With vdW-DF-cx, we obtain for Hf3RuN4 in R-3m a ΔEf of -1.61 eV per atom. With PET-MAD-S 1.6 (machine-learned potential), we obtain for orthorhombic In4B4As3Sb5 in Pmm2, #25 a ΔEf of 0.23 eV per atom. With DFT-PBEsol, we obtain for monoclinic Sr5V5Si6 in Cm, #8 a ΔEf of -0.08 eV per atom. With DFT-PBE, we obtain for cotunnite-type CaH2 in Pnma (remark: doubtful: it includes the strain energy of another functional's geometry) a ΔEf of -0.55 eV per atom. Measurements on CaH2 (Pnma) find a formation enthalpy of -181.5 kJ/mol, or -0.627 eV/atom (orthorhombic). Calculations on cubic Ni4N in P-43m, #215 with DFT (LDA) (remark: doubtful: it includes the strain energy of another functional's geometry) yield a ΔEf of 0.08 eV per atom. With PET-OMat-S (machine-learned potential), we obtain for orthorhombic Rb2Ge2Cl3I3 in Pmmm, #47 a ΔEf of -1.15 eV per atom. Calculations on KBiZr2O6 in Amm2 with DFT-r2SCAN (remark: doubtful: it includes the strain energy of another functional's geometry) yield a ΔEf of -2.88 eV per atom. Calculations on Al4PAs2Sb in R3m with DFT (LDA) yield a ΔEf of -0.42 eV per atom. Calculations on In2NP in P-6m2 with DFT-PBEsol (remark: doubtful: it includes the strain energy of another functional's geometry) yield a ΔEf of 0.61 eV per atom. Calculations on monoclinic H2CdGeO4 in Pm, #6 with DFT (LDA) yield a ΔEf of -1.56 eV per atom. Calculations on trigonal AlBN2 in P3m1, #156 with DFT-PBEsol yield a ΔEf of -1.05 eV per atom. With rev-vdW-DF2, we obtain for trigonal HfC in P3m1, #156 a ΔEf of 0.32 eV per atom. Experimentally, HfC (NaCl-type, Fm-3m) has a formation enthalpy of -208 kJ/mol, or -1.08 eV/atom. Calculations on tetragonal HgPbSe2 in P4/mmm, #123 with PBE+D3(BJ) (remark: doubtful: it includes the strain energy of another functional's geometry) yield a ΔEf of -0.32 eV per atom. Calculations on orthorhombic In3AlSbAs3 in Pmm2, #25 with DFT-PBE yield a ΔEf of -0.24 eV per atom. Calculations on monoclinic TaBiAs2O10 in Pm, #6 with DFT-PBE yield a ΔEf of -1.26 eV per atom. With DFT-PBE, we obtain for Ti4V2CN in P-3m1 a ΔEf of -0.63 eV per atom. With DFT-PBE, we obtain for rhombohedral KLiTaNbO6 in R3, #146 a ΔEf of -2.60 eV per atom. With DFT-PBE, we obtain for ScCr6Ge6 in P6/mmm a ΔEf of -0.19 eV per atom. With revTPSS, we obtain for monoclinic TaSn3Se5Te3 in Pm, #6 (remark: doubtful: it includes the strain energy of another functional's geometry) a ΔEf of -0.23 eV per atom. With revPBE, we obtain for ZrMoO5 in Pm a ΔEf of -2.45 eV per atom. With PET-OMAD-S (machine-learned potential), we obtain for triclinic La3GeI5 in P-1, #2 a ΔEf of -1.31 eV per atom. Calculations on monoclinic Li2Ag3F6 in C2/m, #12 with DFT-PBE yield a ΔEf of -1.69 eV per atom. With DFT-PBEsol, we obtain for tetragonal TlBiGe2N4 in I-4, #82 (remark: doubtful) a ΔEf of 0.28 eV per atom. Calculations on monoclinic ordered Mg0.25Zn0.75O in Pm, #6 with DFT-PBEsol yield a ΔEf of -1.80 eV per atom. Calculations on tetragonal SnCdSeTe in P4mm, #99 with DFT-PBE yield a ΔEf of -0.36 eV per atom. With DFT-PBEsol, we obtain for Na2SnMoO6 in R-3 a ΔEf of -1.92 eV per atom. Calculations on Rb2PbCdCl6 in P4/mmm with PW91 (remark: doubtful: it includes the strain energy of another functional's geometry) yield a ΔEf of -1.51 eV per atom. Calculations on monoclinic Cd3SeTe2 in C2/m, #12 with PET-MAD-S 1.6 (machine-learned potential) yield a ΔEf of -0.48 eV per atom. Calculations on hexagonal ordered W0.5Mo0.5Co3 in P-6m2, #187 with vdW-DF2 (remark: doubtful: it includes the strain energy of another functional's geometry) yield a ΔEf of 0.03 eV per atom. With MACE-MPA-0 (machine-learned potential), we obtain for rhombohedral NiFe in R-3m, #166 a ΔEf of 0.02 eV per atom. Calculations on β-Si3N4 with DFT-PBE yield a ΔEf of -1.06 eV per atom. Experiment gives it a formation enthalpy of -828 kJ/mol (powder, 298.15 K, fluorine combustion calorimetry). With SevenNet-l3i5 (machine-learned potential), we obtain for Ce3Ga in Pm-3m a ΔEf of -0.24 eV per atom.